FeCoPtNi intermetallic in Pmmm, orthorhombic by EAM (force field) -> bulk modulus 185 GPa
ordered InSb0.75P0.25 in P-43m, cubic by r2SCAN -> bulk modulus 48 GPa
lead phosphide Pb4P in I4/mmm, tetragonal by PBE -> bulk modulus 35 GPa
zinc gallium aluminum oxide ZnGaAlO4 in Imma, orthorhombic by r2SCAN -> bulk modulus 205 GPa
CaF2-type cobalt disilicide by optB88-vdW -> bulk modulus 170 GPa [measured: CoSi2 (Fm-3m): bulk modulus 158 GPa (298 K, 660 A film on Si(100), from fitted C11 and C12, Brillouin scattering)]
TiTa2WAl8 intermetallic in Imm2, orthorhombic by PET-OMAD-S (machine-learned potential) -> bulk modulus 131 GPa
Pd3Ni5 intermetallic in P2/m, monoclinic by MEAM (force field) -> bulk modulus 187 GPa
PbSb2S2Te2 in R-3m, rhombohedral by rVV10 -> bulk modulus 39 GPa
MnSe in Cmc21 by PBEsol -> bulk modulus 52 GPa
strontium aluminum niobate in P4/mmm, tetragonal by MACE-MPA-0 (machine-learned potential) -> bulk modulus 158 GPa
SnSi7 in Pmm2 by PBEsol -> bulk modulus 84 GPa
gallium mononitride in P-6m2, hexagonal by rev-vdW-DF2 -> bulk modulus 86 GPa [measured: GaN (P63mc): bulk modulus 202.4 GPa (experimental value quoted from Tsuchiya et al.)]
PdMg intermetallic in P4/mmm, tetragonal by WC -> bulk modulus 103 GPa
half-Heusler LiZnAs in F-43m by r2SCAN+D3(BJ) -> bulk modulus 63 GPa
tantalum molybdenum boride TaMoB4 in Pmmm, orthorhombic by MACE-MPA-0 (machine-learned potential) -> bulk modulus 271 GPa
rock salt indium mononitride in Fm-3m, cubic by r2SCAN -> bulk modulus 186 GPa [measured: bulk modulus 170 GPa]